CuIr (P4/mmm); DFT-PBE; volume 13 Å³/atom
Be3CdO4 (Amm2); DFT-PBE; energy of formation -2.1 eV/atom
Ge3Sn2SiN8 (Pm), under uniaxial strain of +2% in the [100] direction; DFT-PBEsol; volume 13 Å³/atom
RhPtAl2 (P4/mmm), -2.25% (001) biaxial strain; PET-MAD-S 1.6 (machine-learned potential); lowest optical phonon at the zone centre (negative if imaginary) 89.50 cm⁻¹
PbGe3Se4 (Pm), +3% (001) biaxial strain; rev-vdW-DF2; mean electron mass 0.31 m_e
rhombohedral BaTiO3, -1% (0001) biaxial strain; DFT-PBEsol; volume 13 Å³/atom; vs experiment: unstrained BaTiO3 (R3m): volume 12.83 Å³/atom (diffraction)
Fe3Co4PtPd4 (Pmm2), -1.5% (010) biaxial strain; DFT-PBEsol; longest distance from Pd to its first shell of neighbours 2.643 Å; strain normal to the (010) plane 1.758 %
Sr3ZrTiRuO9 (P3m1), -2.4% [0001] uniaxial strain, lateral dimensions fixed; DFT-PBEsol (remark: doubtful: the average over energy may be far from the value at the Fermi level itself, and can even change the other way); density of states within about 0.4 eV of the Fermi level 0.207 states/eV per atom; spin polarisation near the Fermi level -51.30 %
AlMn (P4/mmm); DFT (LDA) (remark: not the ground state); net moment 0.0 μB/atom
Ge2S3Se (Imm2); DFT-PBEsol; energy of formation -0.2 eV/atom
TiSSe, atomically thin sheet, using the SnSSe cell parameters; DFT-PBE; mean distance to the nearest neighbour 2.540 Å; height between the outermost atoms 2.689 Å; mean distance from the Ti site to its 6 nearest neighbours 2.570 Å
ZnSnS2 (R-3m); PET-OMat-S (machine-learned potential); volume 21 Å³/atom
GaAl3N4 (P3m1); PET-MAD-S 1.6+D3(BJ) (machine-learned potential) (remark: without LO-TO splitting); top optical phonon 824 cm-1
Ti2V2AlN3 (P63mc), at 12 GPa; DFT-PBEsol; density of states within about 0.4 eV of the Fermi level 0.540 states/eV per atom
CuO (P6_3/mmc), P = 2.5 GPa; DFT-PBEsol; density 5.641 g/cm³; shortest distance from Cu to another atom 1.828 Å; vs experiment: CuO (monoclinic, C2/c) at ambient pressure: density 6.4 g/cm³ (298 K)
palladinite (PdO); DFT-r2SCAN; lowest optical phonon at the zone centre (negative if imaginary) 156.3 cm⁻¹